Hf2GaSb3 in P-4m2, at a pressure of 1.5 GPa; HISS; wavenumber of the lowest-lying optical phonon at the Brillouin zone centre (negative if imaginary) 82.01 cm⁻¹
CdO in I4/m; CAM-B3LYP (remark: without LO-TO splitting); top zone-centre optical mode 580 cm⁻¹; vs measured: CdO (rocksalt, Fm-3m): highest zone-centre phonon = 262 cm⁻¹ (infrared measurements)
Ba4Pt in P2/m; HISS; V/N 56.0 A^3/atom
Ag3Au3H4F2 in Cm; HISS; calculated energy band gap 1.34 eV
LuZr3Al8 in P3m1; PBEsol (remark: without LO-TO splitting); top zone-centre optical mode 475 cm⁻¹
ZnTiF6 in Fm-3m, -1.5% biaxial strain in the (001) plane; r²SCAN; crystallographic density D_x 3.313 g/cc; mean nearest-neighbour distance 1.872 Å; shortest center-to-vertex distance in the F coordination polyhedron 1.855 Å; first-shell F bond distance (max.) 2.036 Å; ε_⊥ (normal to the (001) plane) 0.646 %
Cs2Li4Br5Cl in I-42m; HSE06; calculated energy band gap 5.89 eV
baddeleyite-type TaNO, biaxial ε_∥ = -1%, (001) plane; r²SCAN; first-shell Ta bond distance (max.) 2.171 Å; ε_⊥ (normal to the (001) plane) 0.754 %
Ca2Au2Ga in C2/m; r2SCAN+D4+SOC; electronic density of states near the Fermi level (within about 0.4 eV) 0.443 states/eV per atom
SbNS2F6 in C2/m, at 1 GPa; HSE06+D3(BJ); V/N 16.0 A^3/atom
Au2SnGeBr6 in R-3; PBEsol; electron effective mass m* 0.23 m0
TaOsP in P-62m; TM; electronic density of states near the Fermi level (within about 0.2 eV) 0.772 states/eV per atom
LaY2In in Pmm2; PBEsol (remark: without LO-TO splitting); top zone-centre optical mode 145 cm⁻¹
Cu3O in P6_322; PBEsol; calculated energy band gap 0.00 eV
Zn2Sn2PAs3 in C2; r2SCAN+D3(BJ); V/N 24.2 A^3/atom
Cd3BeS3Te in R3m; r²SCAN; calculated minimum direct energy gap 1.562 eV